DFT results

Within PET-OMat-S (machine-learned potential), ε-titanium(II) oxide (-1.5% biaxial strain in the (0001) plane) is found to have a volume of 10.3 Å3/atom. In the lab, unstrained TiO (Fm-3m) shows a volume of 9.89 Å³/atom (diffraction).
Within vdW-DF2, ordered HgSe0.8Te0.2 [Immm] is found to have a volume of 27.6 Å3/atom.
Within rVV10, CdPb2Br6 [R-3m] is found to have a volume of 33.3 Å3/atom.
Within r2SCAN+rVV10, ordered BaZr0.5Ti0.5N2 [P4mm] is found to have a volume of 17.0 Å3/atom.
TiNi5Cu2 [I4/mmm] (-1.6% biaxial strain in the (001) plane) was studied in EAM (force field), where its volume equals 11.6 Å3/atom.
Within HSE06 hybrid DFT, SrCuO2 [Cmcm] (+1% uniaxial strain along [010]) is found to have a volume of 14.0 Å3/atom.
Within r2SCAN meta-GGA, thoreaulite (Ta2SnO6) (-4.5% biaxial strain in the (010) plane) is found to have a volume of 12.3 Å3/atom. Measurements on unstrained Ta2SnO6 (Cc) find a volume of 12.85 Å³/atom (diffraction).
Y2Pt4ZnGa3 [P-4m2] (-2.4% uniaxial strain along [110]) was studied in GGA-PBEsol, where its volume equals 17.7 Å3/atom.
Sc4Pd3 [R-3m] was studied in GGA-PBEsol, where its volume equals 19.2 Å3/atom.
Within DFT-LDA, ordered FeIr2Ga0.5Al0.5 [P4/mmm] is found to have a volume of 13.0 Å3/atom.
Within r2SCAN+D3(BJ), WTi2S2Se4 [P3m1] (-1% biaxial strain in the (0001) plane) is found to have a volume of 20.8 Å3/atom.
Within PET-OMat-S (machine-learned potential), Ca2CoZnO6 [C2/m] is found to have a volume of 11.2 Å3/atom.
Hf2Fe6B [Fm-3m] was studied in PET-OMat-S (machine-learned potential), where its volume equals 12.2 Å3/atom.
Ni3AgSn2Sb [Cm] (+3% biaxial strain in the (100) plane) was studied in GGA-PBEsol, where its volume equals 17.2 Å3/atom.
Within GGA-PBEsol, akimotoite (magnesium metasilicate) (+1.5% biaxial strain in the (11-20) plane) is found to have a volume of 9.0 Å3/atom. When unstrained MgSiO3 (R-3) is measured, the volume is 8.75 Å³/atom (diffraction).
InGeP [R3m] was studied in HSE06 hybrid DFT, where its volume equals 23.2 Å3/atom.
MnPt4Zn [P4/mmm] was studied in PET-OMat-S (machine-learned potential) (remark: not the ground state), where its volume equals 15.0 Å3/atom.
Within r2SCAN meta-GGA, SrPbCu2As2 [P-3m1] is found to have a volume of 21.9 Å3/atom.
WIr3 [Pm-3m] was studied in GGA-PBEsol, where its volume equals 14.3 Å3/atom. Measurements on WIr3 (P63/mmc) find a volume of 14.35 Å³/atom (diffraction).
Within PET-MAD-S 1.6 (machine-learned potential), Nb11Mo [Immm] is found to have a volume of 18.0 Å3/atom.
Within r2SCAN+rVV10, Y6ScGaN8 [P2/m] is found to have a volume of 13.6 Å3/atom.
PtCo3Al [Imm2] was studied in GGA-PBEsol, where its volume equals 12.0 Å3/atom.
Within rVV10, Mn3Sn [P6_3/mmc] (at 2 GPa) is found to have a volume of 13.8 Å3/atom.
Zn3STe2 [Imm2] was studied in GGA-PBEsol, where its volume equals 24.8 Å3/atom.